SnS, 2D form, in-plane strain: +1.5%, biaxial by HSE06@PBE -> theoretical E$_g$ (direct) 1.876 eV
ZnCdGa$_4$O$_8$ (#216), biaxially strained by -3% in the (001) plane by PBE+D3(BJ) -> theoretical E$_g$ (direct) 2.173 eV
LiAgF$_2$ (#8) by DFT-PBEsol -> theoretical E$_g$ (direct) 1.108 eV
Mg$_2$SnSiO$_6$ (#146), [0001] axis strained uniaxially by -3% by HSE06@PBE -> theoretical E$_g$ (direct) 5.302 eV
Li$_3$N (#191) by DFT (LDA) -> theoretical E$_g$ (direct) 1.407 eV
α-PbO, under biaxial strain of -1.5% in the (001) plane, other dimensions fixed by DFT-HSE06 -> theoretical E$_g$ (direct) 3.129 eV; vs measured: unstrained PbO (P4/nmm): smallest direct gap 2.84 eV (300 K, optical absorption)
K$_2$TaNbO$_6$ (#123), P = 8 GPa by GW (G0W0 from PBE) -> theoretical E$_g$ (direct) 3.211 eV
LiZnN (#216), biaxially strained by +1.6% in the (110) plane by GW (G0W0 from PBE) -> theoretical E$_g$ (direct) 1.221 eV; vs measured: unstrained LiZnN (F-43m): band gap 1.91 eV (at an unstated temperature)
zinc-blende SiC by DFT-PBE -> theoretical E$_g$ (direct) 4.522 eV; vs measured: smallest direct gap 6.0 eV (3C, 298 K)
Cs2BaPbCl6 (P4/mmm), at 6 GPa by HSE06@PBE -> theoretical E$_g$ (direct) 2.857 eV
CuAu-ordered CuInS2 (P-4m2), -1% uniaxial strain along [100] by HSE03 -> theoretical E$_g$ (direct) 0.973 eV; vs measured: unstrained CuInS2 (chalcopyrite, I-42d): band gap 1.55 eV (single crystal, 4.2 K, photoluminescence)
Zn$_6$SSe$_5$ (#156) by HSEsol -> theoretical E$_g$ (direct) 2.449 eV
Al2SbBr (Cm) by HSE06@PBE -> theoretical E$_g$ (direct) 0.740 eV
In$_2$AlP$_2$As (#8), [010] axis strained uniaxially by +1% by DFT-r2SCAN -> theoretical E$_g$ (direct) 1.480 eV
Li$_2$CuAl$_3$O$_6$ (#12) by DFT-PBE -> theoretical E$_g$ (direct) 2.684 eV
CdZnF$_4$, 2D form, ε$_{xx}$ = +3.6%, other strain components zero, x ∥ shortest lattice vector by PBE+SOC -> theoretical E$_g$ (direct) 3.978 eV
YCd$_4$PO$_4$ (#123), under biaxial strain of +2.4% in the (001) plane, other dimensions fixed by DFT-r2SCAN -> theoretical E$_g$ (direct) 0.473 eV
Li2CdZnP2 (R3m) by GW (G0W0 from PBE) -> theoretical E$_g$ (direct) 1.661 eV
α-CsReO$_4$ by DFT-PBEsol -> theoretical E$_g$ (direct) 4.162 eV
HfSi2O6 (C222), at 2 GPa by DFT-HSE06 -> theoretical E$_g$ (direct) 6.944 eV
Sc$_2$InBN$_4$ (#65) by DFT-HSE06 (remark: doubtful: the step to a band edge, which was taken from another method's bands, may not hold here) -> theoretical E$_g$ (direct) 1.562 eV
LaZrNO$_2$ (#24), at the lattice parameters of LaTiNO$_2$ by DFT-PBEsol -> theoretical E$_g$ (direct) 2.511 eV; vs measured: unstrained LaZrNO2 (Pnma): band gap 2.8 eV
Cs$_2$HfS$_3$ (#11), uniaxial ε_[001] = -2.25%, ε$_⊥$ = 0 by WC -> theoretical E$_g$ (direct) 1.404 eV
NaKO (#216) by HSE06@PBE -> theoretical E$_g$ (direct) 3.349 eV
ZnSnO$_3$ (#12), [001] axis strained uniaxially by +3% by PW91 -> theoretical E$_g$ (direct) 1.108 eV; vs measured: unstrained ZnSnO3 (R-3): band gap 3.7 eV (powder, optical absorption)
Mo$_2$SSe$_2$Te (#156), under biaxial strain of +1.5% in the (0001) plane, other dimensions fixed by HSE06@PBE -> theoretical E$_g$ (direct) 1.854 eV
CaAl$_2$HfO$_6$ (#155) by DFT-HSE06 -> theoretical E$_g$ (direct) 5.502 eV
InGa$_5$N$_6$ (#8), biaxially strained by +2% in the (001) plane by HSE06@PBE -> theoretical E$_g$ (direct) 2.031 eV
TlScS$_2$ (#194), under biaxial strain of +2% in the (0001) plane, other dimensions fixed by DFT-r2SCAN -> theoretical E$_g$ (direct) 1.844 eV
Ba2HfPbO6 (P4/mmm) by DFT-PBEsol -> theoretical E$_g$ (direct) 0.608 eV
Pb$_3$HgS$_4$ (#166) by HSEsol -> theoretical E$_g$ (direct) 0.943 eV
BaMg$_2$Bi$_2$ (#164) by HSE06@PBE -> theoretical E$_g$ (direct) 1.298 eV